Relaxed structures from a DFT study of interstitial Ag in BaTiO3 (R3m)

They can include metastable forms and reference structures, such as a clean host or a free molecule. Learned potentials proposed many of the starting structures, and made any amorphous part.

A periodic cell (AgBa12O36Ti12, charge +1), relaxed in r2SCAN with forces of up to 0.20 eV/Å left:
61
Lattice="-5.6797 6.5584 -4.6628 2.8399 8.198 4.6628 5.6797 6.5584 -4.6628" pbc="T T T"
Ba 0.01 13.106 -9.312
O -1.373 12.197 -6.959
O -0.027 14.646 -6.985
O 1.463 12.32 -6.912
O 1.438 17.207 -6.922
Ba 0.413 9.961 -6.667
Ti -0.088 13.062 -5.911
Ba -0.026 6.604 -4.662
O -2.831 6.561 -4.585
O 2.844 6.568 -4.573
O -4.273 8.987 -4.568
O -1.356 9.048 -4.576
O 1.498 9.004 -4.56
O 4.317 9.003 -4.614
O 0.037 11.474 -4.565
Ba 2.852 11.495 -4.63
O 4.263 13.908 -4.614
O 1.444 13.989 -4.581
O 2.941 16.33 -4.633
Ti 5.658 9.835 -3.636
Ti 2.759 14.774 -3.551
Ti 2.686 5.047 -3.498
Ti -0.105 9.868 -3.46
Ag 1.259 17.451 -3.508
Ba -0.032 13.141 -2.355
O -1.372 5.769 -2.267
O 1.435 5.787 -2.32
Ba -2.886 8.2 -2.312
Ba 2.766 8.215 -2.343
O -1.398 10.659 -2.296
O 4.183 10.679 -2.336
O -2.782 13.086 -2.345
O 2.843 13.11 -2.268
Ba 5.621 13.099 -2.319
O -1.362 15.592 -2.277
O -2.728 3.24 -2.24
O -0.003 8.198 -2.237
O 1.416 10.697 -2.242
O 1.446 15.523 -2.215
O 4.338 15.601 -2.233
O 2.661 3.321 -2.072
Ti -2.921 11.524 -1.253
Ti 2.751 11.52 -1.251
Ti -0.115 6.615 -1.184
Ti -0.082 16.387 -1.201
Ti 5.684 16.376 -1.171
Ba 5.275 9.566 -0.323
O 7.181 12.486 -0.19
O 0.016 4.875 0.039
Ba 2.817 4.922 0.015
O 4.218 7.293 -0.016
Ba -0.029 9.864 0.036
O 1.436 12.341 0.045
O 1.405 7.36 0.074
O 2.76 9.782 0.065
O -1.356 12.323 0.097
O 4.327 12.294 0.08
Ti 2.697 8.16 1.138
Ti 0.002 13.153 1.078
Ba 2.817 11.473 2.3
O 1.452 8.955 2.396

A periodic cell (AgBa12O36Ti12, charge +3), relaxed in r2SCAN with forces of up to 0.18 eV/Å left:
61
Lattice="-5.6797 6.5584 -4.6628 2.8399 8.198 4.6628 5.6797 6.5584 -4.6628" pbc="T T T"
O -1.427 12.242 -6.955
O 1.409 12.247 -6.953
O -2.846 9.731 -6.886
O 2.849 9.84 -6.931
O -0.009 14.638 -6.867
O 1.384 17.197 -6.913
Ti 0.009 13.063 -5.911
Ti -2.855 8.212 -5.839
O 2.845 6.514 -4.585
O -4.277 9.003 -4.57
O -1.41 8.99 -4.584
O 1.41 9.025 -4.615
O 4.267 9.037 -4.597
O -0.014 11.405 -4.601
Ba 2.843 11.489 -4.645
O -1.478 13.838 -4.575
O 1.466 13.828 -4.579
O 2.789 16.317 -4.578
O 1.389 18.819 -4.598
O -2.847 6.49 -4.549
Ba -0.014 15.884 -4.311
Ti 5.67 9.848 -3.665
Ti -0.009 9.81 -3.63
Ti 2.817 14.769 -3.559
Ti -2.861 4.992 -3.492
Ti 2.819 5.086 -3.426
Ba 5.677 13.57 -2.664
O -1.402 5.728 -2.306
O 1.424 5.722 -2.315
Ba -2.872 8.217 -2.309
O 0.01 8.157 -2.297
Ba 2.855 8.239 -2.314
O 4.293 10.642 -2.259
O -1.466 10.656 -2.263
O 1.456 10.661 -2.267
O -2.894 13.066 -2.252
Ba -0.01 13.072 -2.303
O 2.898 13.072 -2.264
O 4.267 15.651 -2.291
Ba 2.804 17.999 -2.346
O -1.416 15.519 -2.189
O 1.428 15.502 -2.219
Ti -0.059 6.613 -1.287
Ti -2.707 11.54 -1.202
Ti 2.689 11.54 -1.202
Ti 5.666 16.498 -1.248
Ag 5.677 11.48 -1.111
Ba 2.824 4.919 0.021
O -1.439 7.399 -0.046
O 1.459 7.419 -0.02
Ba -0.008 9.886 -0.038
O -1.438 12.276 0.04
O 1.434 12.279 0.027
Ba 2.847 14.764 -0.032
Ba 8.495 14.766 -0.022
O 0.009 4.887 0.052
O 2.891 9.781 0.078
O 4.292 12.27 0.067
Ti 2.821 8.207 1.074
Ba 2.86 11.459 2.307
O 1.411 9.099 2.38

A periodic cell (AgBa12O36Ti12, charge +2, atomic moments summing to 0.9 μB), relaxed in r2SCAN with forces of up to 0.11 eV/Å left:
61
Lattice="-5.6797 6.5584 -4.6628 2.8399 8.198 4.6628 5.6797 6.5584 -4.6628" pbc="T T T"
Ba -0.024 13.084 -9.295
O -0.018 14.687 -6.985
O -1.36 12.256 -6.936
O 1.482 12.357 -6.919
O 1.435 17.215 -6.933
Ba 0.414 10.059 -6.637
Ti -0.09 13.119 -5.892
Ti -2.98 8.156 -5.796
Ba -0.016 6.615 -4.662
O 2.861 6.53 -4.596
O -2.825 6.588 -4.606
O -4.247 9.009 -4.625
O 1.506 9.007 -4.567
O 4.326 9.001 -4.622
O -1.351 9.068 -4.567
Ba 2.858 11.49 -4.638
O 4.255 13.919 -4.606
O 1.447 14 -4.578
O 2.925 16.358 -4.64
O 0.038 11.491 -4.532
Ti 5.62 9.857 -3.622
Ti 2.694 4.987 -3.525
Ti -0.1 9.872 -3.464
Ti 2.808 14.672 -3.542
Ag 1.403 17.203 -3.468
Ba 2.766 8.194 -2.357
O 4.182 10.684 -2.368
Ba -0.052 13.152 -2.352
O -2.728 3.26 -2.253
O 1.438 5.75 -2.317
O -1.362 5.778 -2.272
Ba -2.888 8.205 -2.311
O -1.418 10.668 -2.276
O -2.831 13.08 -2.287
O 2.836 13.129 -2.291
Ba 5.636 13.096 -2.31
O -1.379 15.601 -2.271
O 2.793 3.304 -2.221
O 0.006 8.193 -2.234
O 1.411 10.705 -2.24
O 1.443 15.526 -2.217
O 4.328 15.615 -2.24
Ti -2.903 11.496 -1.286
Ti -0.084 6.598 -1.212
Ti 2.714 11.525 -1.234
Ti 5.665 16.38 -1.179
Ba 5.228 9.638 -0.33
O 0.015 4.876 0.036
Ba 2.826 4.923 -0.016
O 4.218 7.323 0.006
Ba -0.042 9.867 0.04
O 7.125 12.341 -0.03
O 1.432 12.354 0.028
O 1.408 7.356 0.075
O 2.734 9.797 0.052
O -1.353 12.346 0.109
O 4.287 12.298 0.054
Ti 2.678 8.184 1.132
Ti -0.006 13.149 1.093
Ba 2.817 11.475 2.302
O 1.445 8.964 2.381

A periodic cell (AgBa12O36Ti12, charge +3), relaxed in r2SCAN with forces of up to 0.20 eV/Å left:
61
Lattice="-5.6797 6.5584 -4.6628 2.8399 8.198 4.6628 5.6797 6.5584 -4.6628" pbc="T T T"
O -2.761 9.796 -6.914
Ba 0.037 9.767 -6.924
O -1.325 12.268 -6.922
O 1.474 12.279 -6.946
O 0.052 14.702 -6.927
O 1.444 17.182 -6.877
Ti -0.028 13.133 -5.92
Ti -2.944 8.257 -5.837
Ba -2.85 11.445 -4.663
O -2.776 6.548 -4.592
O 3.018 6.561 -4.579
O -4.195 9.004 -4.608
O -1.308 8.973 -4.558
O 4.363 9.046 -4.574
O 0.023 11.392 -4.628
Ba 2.849 11.462 -4.616
O 1.471 13.916 -4.576
Ba 0.004 16.339 -4.62
O 2.852 16.361 -4.566
O 1.472 18.815 -4.563
O 1.51 9.079 -4.537
O 4.272 13.93 -4.535
Ba 0.502 6.746 -4.268
Ti 0.017 9.808 -3.568
Ti 2.857 14.722 -3.634
Ti 5.663 9.847 -3.539
Ti -2.953 4.817 -3.378
Ba -0.402 12.887 -2.636
O -2.763 3.297 -2.268
Ba 0.035 3.321 -2.312
Ba -2.785 8.165 -2.332
Ba 2.908 8.18 -2.274
Ba 5.677 13.101 -2.268
O -1.322 5.766 -2.2
O 0.065 8.195 -2.162
O -1.476 10.613 -2.243
O 1.474 10.705 -2.215
O 4.274 10.651 -2.242
O 2.876 13.135 -2.212
O 1.469 15.539 -2.241
O -1.344 15.58 -2.245
O 4.387 15.613 -2.182
O 1.486 5.745 -2.137
Ti 0.01 6.537 -1.158
Ti 2.864 11.307 -1.168
Ti -2.902 11.385 -1.201
Ti 5.767 16.335 -1.198
Ag 1.449 13.931 -1.085
O 4.229 7.389 -0.009
Ba -0.006 9.839 0.007
Ba -2.795 14.721 0.005
O 0.051 4.889 0.143
O 1.447 7.42 0.136
O 2.859 9.864 0.074
O -1.338 12.3 0.097
O 1.489 12.332 0.088
O 4.382 12.334 0.133
Ti 5.793 13.018 1.135
Ti 2.757 8.166 1.154
O 2.772 6.539 2.393
O 1.486 9.061 2.388

A periodic cell (AgBa12O36Ti12, charge +1), relaxed in r2SCAN with forces of up to 0.17 eV/Å left:
61
Lattice="-5.6797 6.5584 -4.6628 2.8399 8.198 4.6628 5.6797 6.5584 -4.6628" pbc="T T T"
O 1.347 12.298 -6.915
O -0.001 14.754 -6.905
O 2.933 9.864 -6.819
Ba -0.429 10.036 -6.673
Ti 0.017 13.155 -5.899
Ba 5.636 6.553 -4.652
Ba 2.811 11.459 -4.684
O 2.658 16.285 -4.677
O 2.822 6.541 -4.595
O -2.83 6.593 -4.576
O 1.346 9.037 -4.616
O 4.261 9.004 -4.569
O -1.403 13.934 -4.571
O 1.418 13.897 -4.586
O 4.225 13.968 -4.608
O -1.454 9.043 -4.528
O -0.045 11.456 -4.532
Ti 0.009 9.807 -3.559
Ti 5.662 9.816 -3.606
Ti 2.825 14.704 -3.608
Ag 4.244 17.292 -3.597
Ba 2.874 8.163 -2.376
Ba 5.681 13.127 -2.379
O 2.718 3.252 -2.256
O 1.358 5.715 -2.307
O -1.426 5.75 -2.292
O 0.009 8.119 -2.32
Ba -2.842 8.205 -2.337
O 1.49 10.657 -2.315
O 4.253 10.691 -2.287
O 7.1 10.7 -2.305
Ba 0.016 13.071 -2.33
O 2.824 13.09 -2.283
O 4.215 5.811 -2.238
O -1.453 10.664 -2.181
O -1.439 15.527 -2.241
O 4.255 15.483 -2.191
O 1.345 15.614 -2.242
Ti -0.009 6.456 -1.288
Ti -2.884 11.481 -1.299
Ti 2.911 11.495 -1.287
Ti 5.686 16.362 -1.25
Ti -0.062 16.322 -1.227
Ba 0.418 9.568 -0.289
O -1.422 12.541 -0.055
O -0.033 4.893 0.02
Ba 2.787 4.91 0.005
O 1.503 7.307 0.041
Ba 5.669 9.846 -0.001
O 4.244 12.316 0.019
Ba 2.816 14.771 -0.031
O 1.353 2.459 0.071
O 2.924 9.778 0.063
O 1.35 12.3 0.066
O 7.045 12.313 0.095
Ti 2.927 8.122 1.095
Ti 5.624 13.117 1.054
Ti 0.022 13.153 1.066
Ba 2.819 11.431 2.29
O 2.803 6.536 2.36
O 1.357 9.031 2.384

A periodic cell (AgBa12O36Ti12, charge +1), relaxed in r2SCAN with forces of up to 0.20 eV/Å left:
61
Lattice="-5.6797 6.5584 -4.6628 2.8399 8.198 4.6628 5.6797 6.5584 -4.6628" pbc="T T T"
Ba 0.032 13.103 -9.26
O 1.403 12.302 -6.906
Ag -1.694 10.822 -6.25
Ti 2.998 8.212 -5.815
Ti 0.08 13.061 -5.797
Ba -0.023 6.602 -4.68
O 2.766 6.571 -4.665
O 4.188 13.953 -4.661
O -2.881 6.553 -4.598
O -1.48 9.037 -4.623
O 4.214 8.979 -4.603
O 1.366 9.056 -4.604
O -0.033 11.531 -4.609
Ba 2.85 11.46 -4.645
O 1.391 13.97 -4.623
Ba 0.015 16.385 -4.623
O 2.809 16.434 -4.642
Ti -2.717 4.994 -3.514
Ti 0.057 9.778 -3.479
Ti 2.891 14.642 -3.493
Ti 5.727 9.747 -3.383
Ba 3.266 17.794 -2.458
O -1.45 5.756 -2.35
O 4.348 6.125 -2.375
O -2.763 3.245 -2.266
Ba -0.017 3.306 -2.277
O 1.407 5.751 -2.297
Ba -2.825 8.22 -2.291
Ba 2.824 8.205 -2.257
O -0.044 8.262 -2.345
O 5.698 8.3 -2.256
O 1.366 10.678 -2.294
O 4.162 10.692 -2.277
Ba -0.002 13.106 -2.306
O 2.785 13.134 -2.344
Ba 5.642 13.129 -2.326
O 4.258 15.486 -2.342
O -1.52 10.72 -2.241
O 6.975 10.698 -2.228
O 1.368 15.606 -2.243
Ti 2.83 11.396 -1.174
Ti 0.057 16.393 -1.17
Ti 0.056 6.52 -1.12
Ti -2.773 11.452 -1.048
O -0.077 4.999 -0.006
O 1.311 7.402 -0.008
Ba 0.037 9.811 0.009
O 2.808 9.911 0.044
O -1.449 12.296 0.03
O 1.37 12.343 0.037
O 4.197 12.37 -0.026
O 1.35 2.525 0.113
O 4.167 7.422 0.125
O 7.01 12.348 0.149
Ba 2.556 5.098 0.445
Ti 5.539 13.19 0.957
Ti 2.944 8.215 1.281
O 5.382 11.233 2.27
O 1.391 9.041 2.399
O 4.19 8.959 2.417
O 2.747 6.643 2.45

A periodic cell (AgBa12O36Ti12, charge +1), relaxed in r2SCAN with forces of up to 0.25 eV/Å left:
61
Lattice="-5.6797 6.5584 -4.6628 2.8399 8.198 4.6628 5.6797 6.5584 -4.6628" pbc="T T T"
O 0.158 14.597 -7.058
Ba 0.099 9.843 -6.92
O -2.814 9.854 -6.866
O 1.402 12.224 -6.898
Ti 0.162 13.116 -5.815
Ti -2.725 8.226 -5.685
Ba 0.011 6.538 -4.628
Ba -5.637 6.557 -4.623
O -2.861 6.554 -4.569
O -1.478 9.012 -4.572
O 1.308 9.025 -4.644
O 4.198 8.951 -4.622
O -0.019 11.445 -4.611
Ba 2.874 11.445 -4.629
Ba -2.813 11.509 -4.628
O 1.381 13.915 -4.632
O 4.242 13.863 -4.56
O 2.944 16.334 -4.554
O 1.455 18.901 -4.552
O -1.468 13.818 -4.47
Ba 0.454 16.599 -4.244
Ti -2.717 4.933 -3.465
Ti 0.05 9.935 -3.495
Ti 5.822 9.88 -3.515
Ti 2.965 4.959 -3.422
Ti 3.026 14.744 -3.431
Ba 2.452 8.013 -2.6
O 4.191 10.809 -2.39
Ba 0.065 3.277 -2.302
O -1.477 5.673 -2.29
O 1.355 5.686 -2.285
O 4.201 5.76 -2.291
O 1.358 10.604 -2.319
O 7.036 10.599 -2.277
O -1.447 10.675 -2.276
Ba 5.752 13.091 -2.258
Ba 0.061 13.153 -2.289
O 4.275 15.507 -2.289
O -1.442 15.554 -2.306
O 5.691 17.967 -2.292
O -0.091 8.114 -2.244
Ba -2.79 8.209 -2.246
O -2.859 13.077 -2.234
O 2.805 13.112 -2.245
O 1.442 15.581 -2.148
Ag 4.375 9.024 -1.181
Ti 5.815 16.408 -1.194
Ti 0.058 6.561 -1.099
Ti 2.941 11.548 -1.14
Ti -2.68 11.553 -1.148
O 1.407 2.472 0.042
O 0.004 4.849 0.04
O 1.361 7.317 0.007
Ba 0.05 9.833 0.016
O 4.237 12.207 0.011
O -1.422 12.276 0.023
O 5.641 14.669 0.032
O 1.394 12.318 0.057
O 2.716 9.833 0.155
Ti 2.958 8.244 1.228
O 1.403 8.979 2.415

A periodic cell (AgBa12O36Ti12, charge +1), relaxed in r2SCAN with forces of up to 0.23 eV/Å left:
61
Lattice="-5.6797 6.5584 -4.6628 2.8399 8.198 4.6628 5.6797 6.5584 -4.6628" pbc="T T T"
O 1.416 12.382 -6.97
O -2.736 9.831 -6.892
O -1.39 12.359 -6.916
O -0.026 14.785 -6.877
O 2.655 9.896 -6.727
Ti -0.132 13.198 -5.837
Ba 5.644 6.632 -4.661
O 4.177 13.892 -4.667
O -2.862 6.631 -4.557
Ba 0.024 6.575 -4.65
O 2.843 6.587 -4.582
O -1.385 9.035 -4.598
O 1.383 9.021 -4.566
O 4.303 9.071 -4.559
O -0.001 11.464 -4.61
Ba 2.813 11.494 -4.646
O 1.387 13.956 -4.581
O 2.76 16.388 -4.594
O -4.249 9.069 -4.492
Ti -0.015 9.852 -3.627
Ti -3.015 5.115 -3.49
Ti 5.601 9.869 -3.48
Ti 2.725 14.703 -3.545
O 2.896 13.128 -2.371
Ba 2.82 18.053 -2.36
O -1.393 5.662 -2.303
O -0.042 8.112 -2.316
Ba 2.788 8.23 -2.311
Ba -2.915 8.254 -2.332
O -1.511 10.713 -2.303
O 1.424 10.667 -2.256
O 4.258 10.699 -2.277
Ba -0.071 13.116 -2.32
Ba 5.647 13.152 -2.35
O 4.309 15.613 -2.275
O 1.434 5.782 -2.235
O 7.083 10.738 -2.22
O -1.345 15.629 -2.216
O 1.433 15.553 -2.243
Ba 0.416 3.376 -1.991
Ti -0.076 6.499 -1.26
Ti 2.772 11.531 -1.264
Ti -2.923 11.522 -1.237
Ti 0.058 16.372 -1.204
Ti 5.612 16.401 -1.215
Ba -0.38 9.573 -0.293
O 1.516 12.567 -0.257
Ba 2.842 4.951 0.041
Ba 5.641 9.887 0.033
O 0.008 4.953 0.09
O 1.428 7.445 0.091
O 4.238 7.389 0.059
O 2.896 9.817 0.065
O -1.356 12.343 0.094
O 4.315 12.346 0.109
O 7.103 12.374 0.068
Ti 2.752 8.226 1.12
Ag 1.227 11.052 1.11
Ti 5.686 13.162 1.078
O 2.823 6.594 2.41
O 1.432 9.042 2.434

A periodic cell (AgBa26O78Ti26, charge +1), relaxed in r2SCAN with forces of up to 0.11 eV/Å left:
131
Lattice="-2.8399 11.4772 -4.6628 -8.5196 -1.6396 -9.3255 -5.6797 6.5584 9.3255" pbc="T T T"
O -9.884 4.128 -11.528
O -9.948 9.091 -11.518
Ba -10.954 6.732 -11.305
Ti -11.408 9.885 -10.544
Ba -8.499 8.221 -9.279
O -8.508 3.248 -9.229
O -11.367 8.193 -9.169
O -12.823 10.67 -9.238
O -9.951 10.697 -9.215
O -7.164 10.667 -9.22
O -9.949 5.763 -9.137
Ti -8.537 1.613 -8.243
Ti -11.41 6.557 -8.158
Ti -8.553 11.476 -8.238
O -5.714 4.794 -6.976
Ba -8.59 4.877 -7.016
O -7.208 7.39 -6.963
Ba -5.721 9.827 -6.987
Ba -11.414 9.851 -6.989
O -8.557 -0.013 -6.902
O -7.103 2.413 -6.908
O -9.991 2.479 -6.897
O -11.388 4.899 -6.869
O -9.974 7.414 -6.857
O -8.565 9.827 -6.893
O -12.783 12.309 -6.895
O -9.994 12.322 -6.901
Ti -5.702 3.162 -5.939
Ti -11.4 3.273 -5.9
Ti -8.615 8.227 -5.906
Ti -11.394 13.112 -5.915
Ba -6.089 6.271 -4.974
Ba -8.564 1.629 -4.653
O -4.268 9.234 -4.737
Ba -8.569 11.501 -4.667
O -5.701 1.62 -4.585
O -7.235 4.04 -4.566
O -4.268 4.111 -4.574
O -8.621 6.495 -4.566
Ba -11.413 6.553 -4.637
O -12.766 9.029 -4.557
O -9.962 9.03 -4.573
O -7.061 9.021 -4.556
O -11.378 11.445 -4.565
Ba -14.231 11.479 -4.649
O -5.749 11.509 -4.551
Ba -2.846 11.477 -4.645
O -12.807 13.946 -4.573
O -9.933 13.957 -4.571
O -10 4.082 -4.55
O -15.599 13.947 -4.52
Ti -2.872 4.876 -3.583
Ti -11.391 9.832 -3.583
Ti -5.777 9.955 -3.558
Ti -14.171 14.769 -3.589
Ti -8.64 4.864 -3.55
Ag -4.399 7.537 -3.473
Ba -11.41 3.261 -2.316
Ba -5.718 3.278 -2.339
Ba -14.223 8.173 -2.327
Ba -8.547 8.181 -2.338
O -7.112 10.697 -2.273
Ba -11.364 13.118 -2.345
Ba -5.71 13.146 -2.317
O -4.268 0.842 -2.238
O -2.847 3.247 -2.248
O -8.567 3.255 -2.232
O -12.777 5.738 -2.229
O -9.987 5.722 -2.233
O -7.086 5.743 -2.238
O -11.373 8.149 -2.241
O -12.77 10.628 -2.233
O -9.909 10.666 -2.237
O -4.234 10.651 -2.238
O -14.106 13.074 -2.197
O -8.535 13.087 -2.239
O -12.763 15.585 -2.242
O -4.286 5.645 -2.148
O -5.865 8.221 -2.034
Ti -2.87 1.643 -1.257
Ti -5.739 6.519 -1.202
Ti -11.392 6.553 -1.245
Ti -14.135 11.408 -1.224
Ti -8.556 11.489 -1.244
Ba -8.541 4.91 0.004
Ba -2.847 4.929 0.01
Ba -11.349 9.803 0.002
Ba -5.691 9.85 0.031
Ba -8.545 14.755 -0.003
O -4.306 2.498 0.086
O -1.412 2.477 0.094
O -11.365 4.886 0.093
O -5.718 4.907 0.117
O -7.148 7.335 0.144
O -12.815 7.377 0.09
O -9.928 7.375 0.092
O -4.228 7.401 0.127
O -8.52 9.791 0.086
O -12.747 12.274 0.084
O -9.956 12.296 0.073
O -7.098 12.303 0.096
O -11.374 14.706 0.09
O -5.714 14.721 0.093
Ti -11.377 13.1 1.038
Ti -5.697 3.283 1.079
Ti -8.531 8.179 1.071
Ti -5.74 13.128 1.1
Ba -11.374 6.519 2.33
Ba -8.553 11.469 2.34
O -7.142 4.108 2.432
O -4.266 4.112 2.426
O -8.544 6.522 2.441
Ba -5.703 6.555 2.353
O -9.979 8.984 2.423
O -7.102 9.025 2.436
O -5.713 11.447 2.447
O -9.955 13.925 2.447
O -7.139 13.948 2.408
O -8.512 16.349 2.381
O -4.31 9.022 2.452
Ti -8.526 4.921 3.405
Ti -5.733 9.836 3.427
Ti -8.572 14.783 3.401
Ba -8.539 8.174 4.671
O -8.444 13.021 4.717
O -7.111 5.739 4.763
O -4.319 5.744 4.753
O -5.713 8.158 4.77
O -7.136 10.628 4.775
Ti -5.711 6.544 5.748
O -7.153 7.37 7.107

A periodic cell (AgBa26O78Ti26, charge +3), relaxed in r2SCAN:
131
Lattice="-2.8399 11.4772 -4.6628 -8.5196 -1.6396 -9.3255 -5.6797 6.5584 9.3255" pbc="T T T"
O -10.046 8.96 -11.551
O -9.934 4.148 -11.529
Ti -11.479 9.771 -10.522
Ba -8.568 8.184 -9.312
O -8.557 3.267 -9.21
O -9.98 5.77 -9.213
O -11.394 8.18 -9.212
O -12.816 10.636 -9.21
O -9.903 10.679 -9.195
O -7.099 10.683 -9.211
O -14.199 13.066 -9.218
Ti -8.626 1.666 -8.218
Ti -11.397 6.54 -8.231
Ti -8.669 11.39 -8.015
Ba -8.578 4.931 -6.987
Ba -11.391 9.814 -6.958
Ba -5.665 9.857 -6.954
O -8.615 -0.064 -6.876
O -9.962 2.473 -6.887
O -7.08 2.471 -6.875
O -11.375 4.891 -6.88
O -5.691 4.895 -6.892
O -12.787 7.393 -6.894
O -9.905 7.411 -6.876
O -7.128 7.406 -6.879
O -8.51 9.85 -6.913
O -12.731 12.304 -6.881
O -9.925 12.296 -6.909
Ti -11.393 3.265 -5.899
Ti -8.519 8.137 -5.858
Ti -11.414 13.132 -5.857
Ti -5.838 3.372 -5.825
Ba -11.363 6.557 -4.661
Ba -2.901 11.431 -4.67
Ba -8.558 1.607 -4.648
O -5.67 1.641 -4.551
O -7.09 4.087 -4.574
O -8.508 6.531 -4.571
Ba -5.686 6.579 -4.628
O -12.736 9.036 -4.557
O -9.95 9.03 -4.557
O -7.098 9.032 -4.555
Ba -14.197 11.444 -4.643
O -11.344 11.446 -4.561
Ba -8.529 11.473 -4.598
O -15.601 13.894 -4.563
O -12.786 13.9 -4.571
O -9.887 4.111 -4.548
O -4.209 4.13 -4.53
O -4.309 9.038 -4.549
O -5.705 11.456 -4.515
O -9.928 13.944 -4.548
Ti -11.347 9.834 -3.574
Ti -5.707 9.82 -3.555
Ti -14.233 14.652 -3.579
Ti -8.58 4.93 -3.518
Ti -2.866 4.986 -3.536
Ba -11.357 3.242 -2.316
Ba -5.663 3.283 -2.294
O -9.932 5.731 -2.258
Ba -14.154 8.229 -2.263
Ba -8.53 8.2 -2.32
Ba -2.868 8.194 -2.304
Ba -11.37 13.062 -2.314
Ba -5.718 13.107 -2.285
O -4.223 0.848 -2.192
O -8.509 3.238 -2.224
O -12.726 5.715 -2.232
O -7.086 5.738 -2.226
O -4.293 5.763 -2.217
O -11.351 8.145 -2.237
O -5.715 8.159 -2.213
O -4.304 10.635 -2.198
O -12.817 10.666 -2.204
O -9.94 10.655 -2.201
O -7.162 10.658 -2.2
O -14.194 13.099 -2.235
O -8.554 13.084 -2.199
O -12.761 15.585 -2.216
O -2.833 3.282 -2.137
Ti -11.373 6.549 -1.275
Ti -5.704 6.544 -1.236
Ti -14.223 11.474 -1.231
Ti -8.542 11.471 -1.23
Ti -2.872 1.634 -1.142
O -11.371 4.79 0.045
Ba -8.549 4.9 0.029
Ba -2.877 4.935 0.024
O -12.881 7.395 0.035
Ba -11.396 9.808 0.027
Ba -5.722 9.814 0.033
Ba -8.513 14.728 0.032
O -4.303 2.466 0.14
O -5.702 4.889 0.118
O -9.949 7.36 0.118
O -7.153 7.368 0.129
O -4.261 7.392 0.119
O -8.562 9.798 0.141
O -12.763 12.327 0.128
O -9.994 12.313 0.133
O -7.096 12.291 0.125
O -11.376 14.77 0.095
O -1.452 2.488 0.154
Ti -5.7 3.275 1.093
Ti -8.536 8.187 1.052
Ti -11.372 13.077 1.121
Ti -5.711 13.089 1.1
Ba -11.79 6.3 2.023
O -7.141 4.122 2.444
Ba -5.701 6.562 2.38
Ba -8.521 11.447 2.388
O -5.668 11.455 2.436
O -9.929 13.949 2.437
O -7.13 13.922 2.438
O -8.5 16.361 2.439
O -4.25 4.113 2.452
O -8.551 6.564 2.48
O -9.955 8.996 2.47
O -7.056 9.038 2.494
Ti -5.634 9.845 3.417
Ti -8.526 14.717 3.425
Ti -8.522 4.746 3.489
Ag -9.973 7.371 3.613
O -4.242 5.712 4.774
O -7.036 5.773 4.803
O -5.567 8.165 4.808
O -7.084 10.765 4.817
O -8.544 13.125 4.772
Ba -8.07 8.444 5.065
Ti -5.61 6.486 5.785
O -7.1 7.402 7.203
